First-principles data

| Compound | Symmetry | Case | Functional | Remark | Result |
|---|---|---|---|---|---|
| F48Fe15MnRb16 | #69 | - | r²SCAN+U | - | bulk modulus 73 GPa |
| AlGaSb2 | #122 | - | DFT (r2SCAN) | - | formation energy -0.25 eV/atom |
| AlNZr2 MAX phase | - | - | DFT (r2SCAN) | - | resistivity times mean free path 16.1 10⁻¹⁶ Ω m²; resistivity times mean free path, along the best axis 15.8 10⁻¹⁶ Ω m²; resistivity times mean free path, along the worst axis 16.6 10⁻¹⁶ Ω m²; spin polarisation of the current, negative for the minority spin 0.00 % |
| Ir3La2Pb5(101) surface | #72 | - | DFT (r2SCAN) | on (101), O next to La, H to Ir and La | barrier to splitting adsorbed H2O in r2SCAN 0.57 eV; transition-state energy for splitting H2O in r2SCAN -0.201 eV |
| Al2Ca3HeO6 | #139 | - | an estimate of Ce³⁺'s light (r²SCAN+U ΔSCF and a learned potential's force constants, scaled to measurement) | - | estimated energy of Ce³⁺'s 5d-4f emission 2.35 eV |
| IrSi64 | R-3m | (02-21) surface | DFT (r2SCAN) | - | work function 4.62 eV |
| Ac3Au11 | #71 | - | r²SCAN+rVV10 | - | elongation of the equilibrium shape 1.01; flatness of the equilibrium shape 1.017; share of the equilibrium shape on its main form of face 44 %; mean surface energy of the equilibrium shape 1.10 J/m²; formation energy of a 5 nm particle -0.467 eV per atom; sphericity of the equilibrium shape 0.95 |
| HfO5Te | #15 | - | DFT (r2SCAN) | - | electronic permittivity by r2SCAN 4.12 |
| Cd3SSe2 | #9 | - | r²SCAN+rVV10 | - | formation energy -0.74 eV/atom |
| ScAsTe | P4/nmm | - | r²SCAN+D4 | - | net magnetic moment 0.00 μB/atom |
| Pd8Cu2In | C2/m | interstitial O | DFT (r2SCAN) | - | binding energy of one added O atom -0.40 eV; volume that one added O atom takes up 11.7 Å³; change of the cell's net moment with one O atom added 0.00 μB |
| Ti2TaO6 | C2/m | - | r²SCAN+U | - | bulk modulus 246 GPa |
| Ta4Nb4Mo | I4/mmm | (310) surface | DFT (r2SCAN) | - | surface energy 2.69 J/m2 |
| La17Bi6ScO36 | P1 | - | r²SCANh | - | net magnetic moment 0.00 μB/atom |
| CuGeSi2Sr2(011) surface | #69 | - | DFT (r2SCAN) | - | surface energy 1.01 J/m2 |
| GeIn2O6Zn | #146 | - | DFT (r2SCAN) | - | volume 11.2 Å³/atom |
| GaSc4Tc | #216 | - | DFT (r2SCAN) | - | formation energy -0.33 eV/atom |
| Y2HfO5 | Cmcm | interstitial Cu | the study of a defect (r²SCAN, against HSE06's band edges) | - | defect's formation energy in mid-gap, under the growth that favours it 0.90 eV; mid-gap cost of interstitial Cu from its element 0.90 eV |
| NaTa3N5 | Cmcm | - | r²SCAN, harmonic | - | lowest optical phonon at Γ (negative if imaginary) by r2SCAN -62 cm⁻¹; highest phonon at Γ without the LO shift by r2SCAN 805 cm⁻¹; lowest phonon among the waves that double the cell (negative if imaginary) by r2SCAN -96 cm⁻¹; most imaginary phonon (negative, or 0 if there is none) by r2SCAN -96 cm⁻¹; top of the phonon spectrum by r2SCAN 848 cm⁻¹ |
| N16Zr15 | #2 | - | DFT (r2SCAN) | - | shear modulus 156 GPa; Young's modulus 387 GPa |
| GaLa | #12 | - | r²SCAN+rVV10 | - | bulk modulus 35 GPa |
| Al16Hf6Os7 | #225 | - | DFT (PBEsol) | - | volume 15.8 Å³/atom |
| FeMn2Sn3(001) surface | #65 | - | DFT (r2SCAN) | - | adsorption energy of whole CO2 in r2SCAN -0.09 eV |
| Be35ReO36 | P3m1 | - | DFT (r2SCAN) | - | formation energy -2.81 eV/atom |
| Ce3HgO | Pm-3m | - | r²SCAN+rVV10 | - | density 8.99 g/cm³; energy above competing phases 12 meV/atom; cohesive energy 4.74 eV/atom; states at Fermi level 1.22 per eV per atom |
| As4Se8Si | #2 | - | DD-RSH-CAM with spin-orbit coupling | - | calculated excess of the least direct gap over the band gap by DD-RSH-CAM 0.00 eV |
| HN10Ta8 | #75 | no spin | DFT (r2SCAN) | - | volume 10.7 Å³/atom |
| GePb3Te4(100) surface | #221 | atoms: as cut | r²SCAN+rVV10 | - | semilocal ionisation energy 4.52 eV; semilocal electron affinity 4.14 eV |
| half-Heusler RhSbTh(100) surface | - | - | DFT (r2SCAN) | - | surface energy 1.10 J/m2 |
| alpha-Cu3O8V2(001) surface | #2 | - | r²SCAN+U+rVV10 | - | surface energy 0.74 J/m2 |
| Al3Ir2Li3(0001) surface | #160 | - | the study of adsorption in HSE06+D4 (starting from r²SCAN's structures) | - | adsorption energy of H by HSE06+D4 -0.76 eV; adsorption energy of S by HSE06+D4 -1.96 eV; adsorption energy of H less that of S by HSE06+D4 1.20 eV |
| CdMgO4Zn2(310) surface | #6 | - | DFT (r2SCAN) | - | surface energy 1.11 J/m2 |